Simulation summary

monoclinic Ag₃K₂CsC₆ [C2/m] | MACE-MPA-0 (machine-learned potential) | arithmetic mean of the Voigt and Reuss shear moduli: 14.76 GPa | VRH Young's modulus: 38.58 GPa | VRH Poisson's ratio: 0.307 | polycrystalline P-wave velocity: 4.114 km/s | polycrystalline shear wave velocity: 2.171 km/s | θD from elastic constants: 241.4 K
Pb2LaTaO6 [C2/m] | HSE06 hybrid DFT | theoretical smallest valence-to-conduction band gap at the same k-point: 3.217 eV | harmonic average of the effective mass of holes over crystal directions: 0.790 m_0
Ca3CoO [Pm-3m] | DFT (PBEsol) | formation energy from the elements: -0.89 eV atom⁻¹
trigonal AlGa₄BAs₆ [P3m1] | HSE06 hybrid DFT | cell volume per atom: 21.3 Å^3/atom
tetragonal NiPt₂Lu [P4/mmm] | r2SCAN meta-GGA | mass per unit volume: 16.42 g/cm3 | mean NN distance: 2.808 angstrom | lattice constant a: 4.001 angstrom | c-axis lattice parameter: 3.940 angstrom | average distance from the Lu site to its 12 nearest neighbors: 2.815 angstrom
BaPbHf2O6 [Pmm2] | r2SCAN meta-GGA | cell volume per atom: 14.3 Å^3/atom
orthorhombic dicobalt carbide [Pnnm], -0.75% strain applied along the [100] axis | DFT (PBEsol) | cell volume per atom: 8.8 Å^3/atom [expt.: unstrained Co2C (Pnnm): volume 9.38 Å³/atom (diffraction)]
Ta2WSnS8 [Cm], at 4 GPa | vdW-DF3-opt1 | theoretical Eg: 0.00 eV
CBrN [I4mm], at 4 GPa | rVV10 (remark: without LO-TO splitting) | maximum zone-center phonon frequency (no LO-TO splitting): 2174 cm^-1 [expt.: CBrN (Pmmn) at ambient pressure: highest zone-centre phonon 2190 cm⁻¹ (polycrystal, 78 K, Raman)]
monoclinic ScC₂ [C2/c] | AM05+U | N(E) within ~0.2 eV of EF: 0.262 states/eV per atom
hexagonal CoY [P6₃/mmc], same cell size and shape as YRu | rev-vdW-DF2+SOC | theoretical Eg: 0.00 eV
Li2Bi2O2SSe [P4mm] | GW (G0W0 from r2SCAN) | theoretical Eg: 2.36 eV
orthorhombic magnesium metastannate [Cmcm] | TPSS (remark: doubtful: it includes the strain energy of another functional's geometry) | formation energy from the elements: -2.03 eV atom⁻¹
monoclinic CdAg₂SiSe₂Te₂ [Cm] | r2SCAN meta-GGA | harmonic average of the effective mass of holes over crystal directions: 0.489 m_0 | energy relative to the Fmm2 ordering: -4.349 meV atom⁻¹
trigonal WMnSrO₆ [P312] | HSE06 hybrid DFT | bulk modulus B: 110 GPa
cubic NiSeO [P2₁3] | DFT (PBEsol) | cell volume per atom: 12.4 Å^3/atom
tetragonal ordered NaIn₀.₅Al₀.₅Se₂ [I4̄] | AM05 | lowest optical phonon frequency at Γ (imaginary shown as negative): 55.01 cm^-1
orthorhombic CoAgF₄ [Cmmm] | MGGAC | total magnetic moment per atom: 0.00 μB/atom
cubic CoTa₇ [Im3̄m] | DFT (PBEsol) | N(E) within ~0.2 eV of EF: 1.065 states/eV per atom | arithmetic mean of the Voigt and Reuss shear moduli: 47.17 GPa | VRH Young's modulus: 131.7 GPa | elastic stiffness coefficient c11: 293.5 GPa | elastic stiffness coefficient c12: 170.3 GPa | elastic stiffness coefficient c44: 39.41 GPa
rhombohedral ordered Hg₀.₅Cd₀.₅S₀.₅Te₀.₅ [R3m], under biaxial strain of +2% in the (0001) plane | rev-vdW-DF2 | lowest optical phonon frequency at Γ (imaginary shown as negative): 16.23 cm^-1
orthorhombic In₂Ni₂Au₇ [Immm] | r2SCAN meta-GGA | N(E) within ~0.4 eV of EF: 0.457 states/eV per atom
rhombohedral iron tribromide [R3̄] | rVV10 | largest on-site spin moment: 3.659 μ_B [expt.: ordered moment 4.9 μB (single crystal, for Fe, 4.8 K, single-crystal neutron diffraction)]
orthorhombic ordered Ba₀.₂₅Sr₀.₇₅Se₀.₂₅Te₀.₇₅ [Amm2], under biaxial strain of +1% in the (010) plane | HSE06 hybrid DFT | theoretical smallest valence-to-conduction band gap at the same k-point: 2.504 eV | harmonic average of the effective mass of holes over crystal directions: 0.421 m_0 | strain-induced change in total energy: 1.947 meV atom⁻¹ | mean in-plane normal stress in the tension-positive convention: 0.840 GPa
triclinic C₁₀H₁₄O₄Pt [P1̄] | rVV10 | cell volume per atom: 9.2 Å^3/atom [expt.: volume 9.54 Å³/atom (200 K, diffraction)]
tetragonal Sb₂InSn [P4/mmm], under biaxial strain of -2% in the (001) plane | HSE06 hybrid DFT | cell volume per atom: 27.3 Å^3/atom
monoclinic SnIrTe [P2₁/c] | DFT (PBEsol) (remark: doubtful) | CBM effective mass: 0.42 m_0
monoclinic MoMnSe₃Te [Pm] | HSE06 hybrid DFT (remark: doubtful) | theoretical Eg: 0.00 eV
Na3MnCl5 [I4/mcm] | r2SCAN+rVV10 | largest on-site spin moment: 4.370 μ_B
rhombohedral Li₂SiWO₆ [R3] | PBE0+SOC | theoretical Eg: 5.32 eV
orthorhombic In₂BSbAs₂ [Imm2] | mBEEF | theoretical Eg: 0.00 eV
monoclinic Sn₄Ag₂Au [C2/m], under biaxial strain of -1.5% in the (001) plane | r2SCAN meta-GGA | lattice constant a: 13.03 angstrom | b: 4.364 angstrom | c-axis lattice parameter: 5.934 angstrom | mass per unit volume: 9.102 g/cm3 | mean NN distance: 2.810 angstrom | minimum distance from Au to its nearest neighbors: 2.773 angstrom
monoclinic Pd₃Ag₅ [P2/m] | r2SCAN meta-GGA | bulk modulus B: 129 GPa